Crystal	Symmetry	System	Method	Volume [Å³/atom]	experiment
KLaNb2Se6	No. 123	-	SevenNet-l3i5 (machine-learned potential)	27.0	-
MgTiO3	C2/m	+1% biaxial strain in the (001) plane	DFT (PBEsol)	10.5	unstrained MgTiO3 (R-3): volume 10.25 Å³/atom (diffraction)
CuZr	No. 8	(010) biaxial strain, ε = -2%	PET-OMAD-S (machine-learned potential)	16.6	-
AlGa3N2AsP	No. 8	-	DFT (PBEsol)	15.8	-
Hg3Se2Te	Imm2	-	Stillinger-Weber (force field)	29.9	-
In2BAs3	No. 156	-	DFT (PBE)	24.3	-
NaPdPSe4	No. 140	-	PET-OMAD-S (machine-learned potential)	25.7	-
ZrSiC2	P63mc	-	PET-OMat-S (machine-learned potential)	13.6	-
Zn3SeTe2	P-3m1	-	DFT (PBEsol)	21.2	-
HfSnS2Se2	No. 156	-0.75% uniaxial deformation along [11-20]	r2SCAN+D3(BJ)	24.3	-
Co3GeSnS2	No. 166	(0001) biaxial strain, ε = -1.5%	PET-OMat-S (machine-learned potential)	14.5	-
SiO2	No. 180	(10-10) biaxial strain, ε = -2%	DFT (r2SCAN)	13.4	unstrained SiO2 (P6222): volume 13.23 Å³/atom (diffraction)
Y2O2Se	No. 139	-	DFT (PBEsol)	17.2	-
InGaAlSb3	P3m1	+1.2% uniaxial strain along [11-20]	DFT (PBE)	32.8	-
TlInSSe	No. 123	-	PET-OMat-S (machine-learned potential)	25.7	-
HfWCSi	No. 160	-	DFT (r2SCAN)	14.2	-
NbWO4	No. 119	-	DFT (LDA)	10.9	-
GaS	No. 140	at 2 GPa	DFT (r2SCAN)	20.1	GaS (P63/mmc) at ambient pressure: volume 21.57 Å³/atom (diffraction)
fluorite-type CoSi2	-	-1.2% uniaxial deformation along [111]	CHGNet 0.3.0 (machine-learned potential)	12.8	unstrained CoSi2 (Fm-3m): volume 12.87 Å³/atom (diffraction)
Ta2NbTe6	No. 8	-	PBE+D3(BJ)	25.1	-
Ga3Al3P4As2	No. 25	-	DFT (PBEsol)	21.4	-
CdZnS2	P-4m2	at 3 GPa	PET-OMAD-S (machine-learned potential)	21.0	-
D022 TiAl3	-	-	DFT (PBE)	15.9	-
KTaO3	No. 38	-	SevenNet-l3i5 (machine-learned potential)	13.1	KTaO3 (Pm-3m): volume 12.69 Å³/atom (298 K, diffraction)